CaMg7Pd intermetallic in P312, trigonal by DFT-r2SCAN -> E_form -0.10 eV per atom
perovskite O3SnSr in Pnma, orthorhombic by r²SCAN+rVV10 -> volumetric mass density 6.43 g cm⁻³, formation energy with respect to competing phases -53 meV/atom, cohesive energy per atom 5.36 eV per atom [experimental value: density 6.434 g/cm³ (perovskite, from unit-cell volume)]
Pb3TiO6 (lead titanium oxide) in P4bm, tetragonal by r²SCAN, of the electrons alone, at long wavelengths -> refractive index 2.405, birefringence 0.069
NaNiSe (sodium nickel selenide) in P4/nmm, tetragonal, NM calculation by DFT-r2SCAN -> volumetric mass density 5.05 g cm⁻³, cohesive energy per atom 3.31 eV per atom, DOS(E_F) 1.068 per eV per atom
NaTbSiO4 in Pnma by DFT-r2SCAN -> E_form -3.22 eV per atom
LiMgIn in I4mm by r²SCAN, for the best-conducting or the mean polarisation -> lowest plasmon energy (best-conducting or mean polarization) 11.27 eV
PtGaAl intermetallic in P42/mmc, tetragonal by DFT-r2SCAN -> α_sol (flat surface) 20 %, −ε_1/ε_2 at 532 nm 2.75, reflectance at 532 nm 81 %, T_vis (daylight, 10 nm thick film) 54 %
LiBiO2 (lithium bismuth oxide) in Pccm, orthorhombic by DFT-r2SCAN -> volume per atom 14.3 Å³/atom [experimental value: LiBiO2 (Ibam): volume 14.51 Å³/atom (diffraction)]
Mg7Mo5Rh8 intermetallic in P4/mmm, tetragonal by r²SCAN, for the best-conducting or the mean polarisation (remark: above a zero of ε1 at 9.11 eV that is too damped to count) -> lowest plasmon energy (best-conducting or mean polarization) 15.45 eV
Ga2P4SiZn in Pmc21, orthorhombic by r²SCAN+rVV10 -> volume per atom 19.4 Å³/atom
half-Heusler MgCuSb in F-43m by DFT-r2SCAN -> specific surface energy of the easiest face in its most favourable termination 0.73 J m-2
BaI2 (barium iodide) in Pmn21, orthorhombic by DFT-r2SCAN -> ε_elec from r2SCAN 3.51
Ca3H4(CN2) in R-3m by r²SCAN+rVV10 -> E_form -0.81 eV per atom
CsLiCl2 (cesium lithium chloride) in P4/nmm, tetragonal by DD-r²SCANH with spin-orbit coupling -> excess of the smallest direct bandgap over the fundamental bandgap at the DD-r2SCANH level 0.19 eV
Ca4Pd3H9 in Immm by r²SCAN+rVV10 -> ω_p (maximum over directions) 4.80 eV, range of the plasma energy ħω_p over all directions (highest minus lowest) 2.02 eV
AgAs2Ga3Se2 in P-4m2, tetragonal by DFT-HSE06 -> theoretical band gap 1.00 eV
α-BeO4S by r²SCAN, static, by perturbation theory -> static Kurtz–Perry effective NLO coefficient d_KP 0.57 pm/V, largest static nonlinear optical coefficient d for parallel polarisations 0.77 pm/V
ThSe2 (thorium selenide) in P-62m, hexagonal by rev-vdW-DF2 -> E_form -1.79 eV per atom
NaTi2CO2 in P-3m1 by r²SCAN+rVV10 -> minimum ħω_p over polarizations 0.51 eV, α_sol (flat surface) 58 %, −ε_1/ε_2 at 633 nm 0.00, reflectance at 633 nm 40 %
BaPbSb (barium lead antimonide) in R-3m, rhombohedral by r²SCAN+rVV10 -> volumetric mass density 6.04 g cm⁻³, formation energy with respect to competing phases 269 meV/atom, cohesive energy per atom 3.27 eV per atom, DOS(E_F) 0.94 per eV per atom
cubic perovskite BaO3Si by a calculation of effective masses (r²SCAN on HSE06's structure, without spin-orbit coupling) -> minimum eigenvalue of the hole effective-mass tensor 1.57 m₀, largest principal effective mass of holes 1.57 m₀, splitting between the top two valence bands at the VBM 0.00 eV, minimum energy separation to the next conduction band for states near the CBM 3.75 eV, smallest separation ΔE_min to the next band for near-edge hole states 0.00 eV
half-Heusler PdSbSc by DFT-r2SCAN -> E_form -1.13 eV per atom
La3NiN (lanthanum nickel nitride) in Pnma, orthorhombic by DFT-PBEsol -> volumetric mass density 7.19 g cm⁻³, DOS(E_F) 0.78 per eV per atom
NaAg2 intermetallic in Fd-3m, cubic by DFT-r2SCAN -> volumetric mass density 6.39 g cm⁻³, formation energy with respect to competing phases -44 meV/atom, cohesive energy per atom 2.35 eV per atom, DOS(E_F) 0.27 per eV per atom
Bi2PtS3Se2 in P-3m1, trigonal by r²SCAN+D4 -> theoretical band gap 0.74 eV
BaTiO2F2 in Cc by DFT-r2SCAN -> theoretical minimum vertical gap between the valence and conduction bands 3.59 eV
K3NaAu2As2 (potassium sodium gold arsenide) in P21/m, monoclinic by DFT-HSE06 -> theoretical minimum vertical gap between the valence and conduction bands 1.50 eV
CaIr2PSi in I4mm, tetragonal by anisotropic Eliashberg theory in PBEsol -> T_c obtained by solving the anisotropic Eliashberg equations 0.0 K
CaHLaN2 in R3m, rhombohedral by GW (G0W0 from r²SCAN) -> theoretical band gap 2.74 eV
NaBCNH3 in P-3m1, trigonal by DFT-HSE06 -> theoretical band gap 6.73 eV
Mg3P2 in P-3m1 by DFT-HSE06 -> volume per atom 19.4 Å³/atom [experimental value: Mg3P2 (Pn-3m): volume 20.75 Å³/atom (diffraction)]
Tl2InTaTe4 in I-42m by r²SCAN+rVV10 -> static dielectric constant 23.9